When tetragonal Na2InGaTe4 (I-4) (under 8 GPa) is calculated with DFT-r2SCAN, the volume is 27.2 Å³ per atom. When tetragonal TiTaV2Ge2 (P4mm) is calculated with DFT (LDA), the volume is 14.5 Å³ per atom. When cubic Sr2ZnSeO6 (Fm-3m) is calculated with DFT-r2SCAN, the volume is 11.6 Å³ per atom. When monoclinic Ag2HgGeS2Te2 (C2) (uniaxially strained by -3% along [010]) is calculated with DFT-PBEsol, the volume is 26.1 Å³ per atom. We ran DFT-HSE06 on monoclinic KNa2TlCl4 (P2/m) and found that its volume is 27.6 Å³ per atom. We ran PET-MAD-S 1.6 (machine-learned potential) on TiN (titanium nitride) and found that its volume is 9.5 Å³ per atom. Measurements on it find a volume of 9.49 Å³/atom (diffraction). We ran DFT-PBEsol on Cu3Au-type VPt3 (uniaxially strained by +1.5% along [001]) and found that its volume is 14.6 Å³ per atom. When unstrained VPt3 (Pm-3m) is measured, the volume is 14.59 Å³/atom (diffraction). We ran DFT-r2SCAN on cubic Ba2InPO6 (Fm-3m) and found that its volume is 12.4 Å³ per atom. We ran DFT-PBEsol on TiGaSi (Cmcm) (+1.6% uniaxial strain along [010]) and found that its volume is 14.8 Å³ per atom. When hexagonal TiS2 (titanium disulfide) (P6_3mc) is calculated with rVV10, the volume is 19.9 Å³ per atom. Measurements on TiS2 (C2/m) find a volume of 39.12 Å³/atom (diffraction). We ran r2SCAN+D3(BJ)-ATM on Ca2CdZnSe2S2 (C2) and found that its volume is 27.7 Å³ per atom. We ran DFT-r2SCAN on Ga8PAs3Sb4 (R3m) and found that its volume is 25.4 Å³ per atom. We ran DFT-PBEsol on tetragonal BeCuAgGeTe4 (I-4) and found that its volume is 26.5 Å³ per atom. We ran DFT-PBEsol on trigonal Y3PdZn2 (P-3m1) and found that its volume is 21.4 Å³ per atom. We ran MACE-MPA-0 (machine-learned potential) on ilmenite (TiFeO3) and found that its volume is 11.1 Å³ per atom. In experiments on it, the volume is 10.53 Å³/atom (diffraction). When tetragonal LaCoAl5 (P4/mmm) (under 4.5 GPa) is calculated with r2SCAN+rVV10, the volume is 17.5 Å³ per atom. When monoclinic HfTa2Nb2 (C2/m) is calculated with mBEEF, the volume is 18.1 Å³ per atom. When rhombohedral Be4Zn4S5Se3 (R3m) is calculated with DFT-PBEsol, the volume is 17.7 Å³ per atom. When rhombohedral BaMg2As2O8 (R-3) (under 1.5 GPa) is calculated with r2SCAN+D4, the volume is 12.5 Å³ per atom. We ran rMS-RPBEl on tetragonal CdAu2Zn (P4/mmm) and found that its volume is 17.2 Å³ per atom. We ran r2SCAN+D3(BJ) on orthorhombic Rb2CdI3Cl (Immm) and found that its volume is 40.2 Å³ per atom. When tetragonal LiTlCd2F4Cl2 (I4mm) (under 1 GPa) is calculated with DFT (LDA), the volume is 18.5 Å³ per atom. We ran DFT-PBEsol on trigonal InGa4AlSb6 (P3m1) (uniaxially strained by -3% along [11-20]) and found that its volume is 29.2 Å³ per atom. When Sn5C4Ge (I-4m2) is calculated with DFT-PBEsol, the volume is 18.1 Å³ per atom. When orthorhombic Sr4SeTeS2 (Cmmm) is calculated with DFT-PBEsol, the volume is 29.9 Å³ per atom. We ran DFT-PBEsol on tetragonal Ga3NAs2 (I-4m2) and found that its volume is 18.3 Å³ per atom. When trigonal GeBi4Te7 (P-3m1) (uniaxially strained by -0.8% along [11-20]) is calculated with rVV10, the volume is 34.7 Å³ per atom. When monoclinic Cd3HgZn2Te5Se (Cm) is calculated with DFT-r2SCAN, the volume is 31.9 Å³ per atom. When monoclinic SnSe2O6 (P2_1/c) (under biaxial strain of -2.4% in the (100) plane) is calculated with DFT-HSE06, the volume is 14.9 Å³ per atom. We ran PET-OMAD-S (machine-learned potential) on trigonal Nb2Ru (P-3m1) (under 4 GPa) and found that its volume is 15.7 Å³ per atom. We ran DFT-PBEsol on cubic RhPt3 (Pm-3m) and found that its volume is 14.6 Å³ per atom. We ran PET-OMAD-S (machine-learned potential) on monoclinic Ge2SnS2Se (Cm) and found that its volume is 21.6 Å³ per atom.